## gaseous Ir(CH3)Cl2
ωB97M-V//ωB97X-D3(BJ) results
ground-state spin multiplicity: 3

## an isolated pair of neutral He and Ar atoms, lowest electronic state found, head-on collision, by centre-of-mass energy
scalar-relativistic ωB97M-V results
remark: the same calculation in r2SCAN missed its lab check on noble gases' repulsion below 80 eV
closest-approach distance at 1 eV: 1.873 angstrom
closest-approach distance at 3 eV: 1.576 angstrom
closest-approach distance at 10 eV: 1.223 angstrom
closest-approach distance at 30 eV: 0.859 angstrom
closest-approach distance at 100 eV: 0.547 angstrom
closest-approach distance at 300 eV: 0.3588 angstrom

## single V atom on suspended graphene with a hexavacancy (one C6 ring missing) whose 6 rim atoms are each saturated with one H
rev-vdW-DF2 on r2SCAN+rVV10 geometries results
remark: the same calculation in r2SCAN+rVV10 missed its lab check
E_bind at the most favourable binding site, free-atom reference, positive when bound: 1.72 eV
energy of the transition state for crossing the sheet, with the free atom as zero: -0.69 eV
most favorable site energy, adatom on the perfect sheet as reference: -0.46 eV
energy at the through-sheet saddle point with respect to an adatom on the defect-free sheet: 0.57 eV

## thermal ALD of Ru on Ru(10-15) from RuCp2, then O2, then H2, doses: 10 Pa for 2 s then 100 Pa for 10 s then 100 Pa for 10 s, with 5 s purges
a mean-field microkinetic model on r2SCAN+rVV10//rev-vdW-DF2 (worse than guessing on published processes) results
remark: this model missed its lab check; every site acts as a step edge in the model; the precursor already loosens a ligand as it lands; the model has no sink for the precursor's carbon, so any that stays limits growth; no sign that the precursor is stable
high-temperature end of the ALD window for a scan from 50 to 400 °C: 400 °C

## amorphous SiO₂ with a surface Si-CH₃ density of 4.1 nm⁻², etch step (*O)2Si(CH3)2 + HF(g) + HF(g) → (*O)2SiF(CH3) + CH4(g) + HF(g) (HF replacing CH3, with a second HF as the proton's relay), at the Si that starts bonded to O at 1.64, O at 1.65, C at 1.84 and C at 1.85 Å, whose 1.85 Å bond breaks, 1.45 nm² cell
HSE06-D3(BJ)//r2SCAN+rVV10 with a ωB97M-V cluster correction results
remark: r2SCAN+rVV10 missed its lab check on barriers; may include the release of crowding strain; one patch of a glass that a learned potential made; one site of one small amorphous model
energy barrier from the adsorbed reactants to the transition state: 2.20 eV
transition state energy E_TS referenced to the free reactants: 1.38 eV
reverse barrier from the adsorbed products: 3.47 eV

## BaCu₂Ga (R3̄m), r2SCAN structure
r2SCAN + SOC + Boltzmann transport with a constant mean free path results
remark: the same calculation in r2SCAN missed its lab check; so anisotropic that a polycrystal's value can lie far from the mean
apparent carrier density 1/(e·abs(⟨R_H⟩)) at 295 K: 3.85 ×10²² cm⁻³
Hall mobility per nm of mean free path at 295 K: 1.12 cm2/V·s

## amorphous HfO₂ film between (0001)-oriented ruthenium electrodes, Hf atom (bonded to 5 O at 2.02 to 2.11 Å and 1 Ru at 2.82 Å; 2.7 Å into the amorphous HfO2 from the electrode's outer plane) in a stack
LAK ΔSCF on r2SCAN geometries results
remark: atoms' shifts narrowly missed their lab check; one small model of the interface; the stack has a lower, rebuilt form; the shift's zero is unsure by a few tenths of an eV; the frozen core made Hf's shifts 21% too large in test molecules
Hf 4f peak shift toward higher binding energy from the average position in a-HfO₂ at 3 to 5.5 Å from the metal surface: -0.63 eV

## t-phase (P42/nmc) Hf₀.₅Zr₀.₅O₂ with an uncompensated O-vacancy concentration of 1.56% of O sites, clamped to the polar phase's (111) plane at -2% biaxial strain, in its own lowest orientation, one quasi-random Hf16Zr16O63 cell
r2SCAN+rVV10 results
remark: the tetragonal cell is distorted, and is tetragonal only on average
volume per cation: 34.08 Å^3
mean in-plane stress (tensile positive): 1.7 GPa

## elemental silicon (Fd3̄m), decohesion at a (110) layer of germanium atoms substituting for silicon, 1.19 Ge per nm² or 1 per 4 primitive cells of the plane, neutral cell, cut between atomic planes 1.92 Å apart
DFT-r2SCAN results
remark: on a k-mesh that may miss the band edges
theoretical band gap of the widely separated, unrelaxed cleaved halves: 0.00 eV

## vapor-phase GeH₃(NH₂) splitting into neutral GeH₃ and NH₂ fragments
ωB97M-V//ωB97X-D3(BJ) results
remark: not checked against measurements
ΔE_diss(0 K): 3.52 eV

## reaction between H₂O₂ and Zn(OH)(OSn(OH)₃)(H₂O)₂ in water yielding Zn(OH)(OOH)(H₂O)₂ and Sn(OH)₄, undissociated molecules at 1 mol/L in pure water, no explicit solvent
ωB97M-V/C-PCM//B3LYP-D4 results
remark: checked against only a few measurements
Gibbs free energy of reaction at 25 °C: 10.0 kJ mol⁻¹

## second transition state in the aqueous cleavage of the Nb-O bond of NbO(OH)2-ONbO(OH)2 (a cluster model of Nb2O5) by H2O2 (keeping its O-O bond), 3 further explicit waters, etchant at 1 mol/L, a path on which the metal first binds the new group; at this point: H transfer
ωB97M-V/SMD//B3LYP-D4 results
Wiberg index of the scissile Nb–O bond to the leaving group: 0.43
IAO charge on the central Nb atom: 1.84 e
IAO charge on the leaving O: -0.83 e

## amorphous 4:2:3 indium-gallium-zinc oxide, O atom (neighbours Zn at 2.02 Å (which has 4 O), Zn at 2.07 Å (4 O), In at 2.16 Å (4 O), In at 2.19 Å (5 O); 2.82 Å from the defect) at an O vacancy (charge +1; the missing O was bonded to 2 In and 2 Zn; nearest metals In at 2.0 Å, Zn at 2.2 Å, Zn at 2.6 Å, In at 3.2 Å and In at 3.5 Å)
LAK on r2SCAN geometries results
remark: a learned potential made the glass; it may ionize in a larger cell; this form is never the stable one in HSE06
integrated s spin density within the atom's PAW sphere: 0.011 electrons
α minus β p-electron population in the atom's PAW sphere: 0.064 electrons

## Ir in place of one Ni atom 4.2 Å below the Al/Ni-terminated NiAl(110) surface
RPBE on rescaled rev-vdW-DF2 geometries results
remark: the same calculation in rev-vdW-DF2 missed its lab check on pure metals
formation energy of substitutional Ir on the Ni site, referenced to solid Ir and ferromagnetic solid Ni: -0.46 eV

## the reactant complex of the gas-phase ligand exchange Ta(CH3)3Cl2 + BH3 → TaH(CH3)2Cl2 + BH2CH3, singlet
ωB97X-D3(BJ) results
Ta-C bond length (bond that breaks during the reaction): 2.15 angstrom
Mayer bond order of the Ta–C bond broken in the reaction: 1.14
B-H bond length (bond that breaks during the reaction): 1.26 angstrom
Mayer bond order of the B–H bond broken in the reaction: 0.62
d(Ta–H) for the bond formed by the reaction: 1.99 angstrom
MBO(Ta–H) for the bond formed during the reaction: 0.31

## hydroxylated monoclinic HfO2(-111), with 2.3 terminal OH and 2.3 bridging OH per nm², C atom (bonded to O and 2 C, and to O of the surface) of intact adsorbed hexafluoroacetylacetone (enol), coverage 0.76 per nm²
r2SCAN ΔSCF on r2SCAN+rVV10 geometries results
remark: not checked against measurements; at best metastable, as a reacted form is lower; a bond of the surface opens
C 1s BE shift from the C site in an isolated Hhfac molecule coordinated to O and 2 C (adjacent non-hydrogen atoms at 1.31, 1.36 and 1.52 Å): -0.21 eV
initial-state part of the C 1s shift (relative to C bonded to O and 2 C in gaseous Hhfac, 1.31, 1.36 and 1.52 Å from its heavy neighbours): 0.76 eV
final-state (screening) part of the C 1s shift (relative to C bonded to O and 2 C in gaseous Hhfac, 1.31, 1.36 and 1.52 Å from its heavy neighbours): -0.97 eV

## gas-phase reaction AsH2(tBu) + H2O → AsH2(OH) + isobutane
transition-state theory on r2SCAN-D4//PBE0-D3(BJ) results
remark: not checked against measurements; the barrier from the reactants' complex may be much higher
base-10 logarithm of the per-molecule reaction rate in s⁻¹ at 200 °C and p(co-reactant) = 100 Pa: -24.0
base-10 logarithm of the per-molecule reaction rate in s⁻¹ at 300 °C and p(co-reactant) = 100 Pa: -19.4
base-10 logarithm of the per-molecule reaction rate in s⁻¹ at 400 °C and p(co-reactant) = 100 Pa: -16.1

## bixbyite diindium trioxide (Ia3̄), Znᵢ center, in the lowest form on its migration path
DFT-r2SCAN results
remark: not checked against measurements
algebraically smallest eigenvalue of P_ij, the elastic dipole tensor, in the +2 charge state with E_F at the valence-band edge (positive if the crystal expands): 7.5 eV
elastic dipole tensor, middle principal component, q = +2, E_F at VBM, positive if the defect expands the lattice: 7.5 eV
most positive principal value of the elastic dipole tensor for charge state +2, Fermi level pinned at the VBM (positive for an expansive defect): 11.7 eV

## SrHfO₃ (perovskite, 8 f.u.) with La-for-Sr substitution (×2) and Sr vacancy (×1), lowest arrangement found, stress-free, space group Pm, pseudocubic axes a ≤ b ≤ c, single domain at 0 K and fixed strain
DFT-PBEsol results
remark: the same calculation in r2SCAN+rVV10 missed its lab check
⟨ε_s⟩: 29.0
static dielectric constant along a: 29.9
static κ along the b axis: 31.5
zero-frequency relative permittivity for E ∥ c: 25.5

## SiH₃SiH on the Co/Si-terminated (110) surface of CoSi₂
rev-vdW-DF2 results
remark: this method missed its lab check; some starts fell apart, so it may be short-lived
formation energy (reference species: SiH₄(g), H₂(g)): -1.65 eV

## amorphous In-Ga-Zn oxide (In:Ga:Zn = 2:2:1), O atom (bonded to 1 In and 2 Ga; 3.76 Å from the defect) at interstitial H (charge +1; as a hydroxyl; nearest metals Ga at 2.4 Å, In at 2.5 Å, Zn at 2.8 Å, Ga at 2.9 Å and In at 3.4 Å)
HSE06 on r2SCAN geometries results
remark: such values missed their lab check; a learned potential made the glass
¹⁷O NMR quadrupolar coupling parameter C_Q: 6.88 MHz

## a-InGaZnO₄ cooled at a rate of 270 × 10¹² K/s, O atom (neighbours Zn at 2.01 Å (which has 3 O), Ga at 2.02 Å (4 O), Zn at 2.08 Å (4 O), In at 2.19 Å (5 O); 2.51 Å from the defect) at an O vacancy holding one H (charge +1; as H on metal; the missing O was bonded to 1 In, 1 Ga and 1 Zn; nearest metals Ga at 1.8 Å, Zn at 1.9 Å, In at 2.2 Å, Zn at 3.2 Å and Ga at 3.2 Å)
HSE06 on r2SCAN geometries results
remark: such values missed their lab check; a learned potential made the glass
¹⁷O NMR quadrupolar coupling parameter C_Q: 6.07 MHz
EFG asymmetry parameter η: 0.24

## reaction Ru(tmm)* → Ru(CH2C(CH)CH2)* + H* on Al-terminated RuAl(100) precovered with 1.9 tmm per nm², 1.07 nm² cell, tmm: trimethylenemethane
RPBE//rev-vdW-DF2 results
remark: the barrier may be too low, as DFT didn't follow the whole path
transition-state energy relative to the adsorbed reactant: 1.86 eV
transition-state energy relative to that on the clean surface, both referenced to the gas phase: 0.29 eV

## gas-phase reaction BiMe2(SH) → BiMe2 + SH
a collision-limit estimate on ωB97M(2)//PBE0-D3(BJ) results
remark: not checked against measurements
log₁₀ of the upper-bound high-pressure-limit rate coefficient in s⁻¹ at 200 °C: -10.2
log₁₀ of the upper-bound high-pressure-limit rate coefficient in s⁻¹ at 300 °C: -5.4
log₁₀ of the upper-bound high-pressure-limit rate coefficient in s⁻¹ at 400 °C: -2.0

## tungsten monocarbide (P6̄m2), freestanding [101̄0]-oriented nanowire, 0.97 nm in diameter,, 36 atoms per repeat, as W18C18
RPBE on rescaled r2SCAN geometries results
remark: a slightly lower magnetic state may exist
g(E_F), electronic density of states per atom at the Fermi level: 0.527 states/(eV atom)

## hydrogen-occupied oxygen vacancy (one H) in a-In-Ga-Zn-O, metal atomic ratio In:Ga:Zn = 1:1:4, mean over sites
r2SCAN + transition-state theory results
remark: a learned potential made the glass; not checked against measurements; in r2SCAN it would probably ionise first at some sites
log10 of the hop rate (s⁻¹) for the lowest-barrier jump of metal-bound H to form a hydroxyl, charge state +1, 100 °C: -2.5
log10 of the hop rate (s⁻¹) for the lowest-barrier jump of metal-bound H to form a hydroxyl, charge state +1, 250 °C: 1.9
log10 of the hop rate (s⁻¹) for the lowest-barrier jump of metal-bound H to form a hydroxyl, charge state +1, 400 °C: 4.5

## Cu₄KSe₃ (P4/mmm), r2SCAN structure
DFT-PBEsol results
v_F (Fermi-surface average): 3.43 ×10⁵ m/s

## D019 Al₃Y
DFT-r2SCAN results
lattice constant a: 6.297 angstrom
unit-cell parameter c: 4.571 angstrom
lab value: a = 6.276, c = 4.582 Å

## α-AlF3(01-12) with one added AlF3 unit, added Al atom (originally bonded to 5 F) carrying 3 hfac (the surface has 3 F fewer), 1.92 nm² cell
r2SCAN+rVV10 results
remark: a state may be metastable
Al Bader charge: 2.64 e
overall QTAIM (Bader) charge of the ligands: -2.62 e
outward relaxation of the Al atom: 0.75 angstrom
bond length from the Al atom to its nearest bonded surface atom: 1.79 angstrom
remaining surface coordination of the Al atom, ligands excluded: 2

## BPSG oxide with atomic ratios B/Si = 3/14 and P/Si = 2/14 (simulation cell Si₂₈B₆P₄O₇₅), reaction P-O + NH3 → P-NH2 + H-O of one molecule with one P-O bond, at one 1.58 Å bond picked for a low transition state and for a low product, with the attacked P bonded to 4 O, and the leaving O to 1 P and 1 Si at an angle of 122° to the bond
r2SCAN on r2SCAN+rVV10 geometries results
remark: not checked against measurements; the glass is a bond-switching model; other bonds change too
insertion energy of the intact molecule from the gas phase to a site beside the bond in the empty glass: -0.74 eV

## O-deficient site (V_O) with added F close to the a-HfO₂/a-InGaZnO₄ interface, 1.0 Å into the amorphous InGaZnO4 from interface 1
DFT-r2SCAN results
remark: one site in one model; includes a wider rearrangement of the stack; a lower structure may be missing; not checked against measurements
binding energy (positive if bound) relative to interstitial F 5.0 Å into the amorphous InGaZnO₄, Fermi level at the VBM of amorphous InGaZnO₄: 1.20 eV
binding energy relative to interstitial F 5.0 Å into amorphous InGaZnO₄, bound positive, midgap Fermi level of amorphous InGaZnO₄: 1.20 eV
energy to release F to an interstitial site 5.0 Å into amorphous InGaZnO₄, Fermi level at the CBM of amorphous InGaZnO₄: 1.20 eV

## additional H atom in a-Ti₃₅Si₂₂N₄₃, in one cell, at the highest saddle of the easiest endless path, with nearby atoms N 1.41, Ti 1.82, Ti 2.19 Å away, without zero-point energy
PBEsol on rescaled r2SCAN geometries results
remark: not checked against measurements; for H in metallic glasses such barriers are mostly above the measured ones; a learned potential made the glass
activation energy of permeability (per atom, from H₂ gas): 0.77 eV
activation barrier for diffusion: 1.38 eV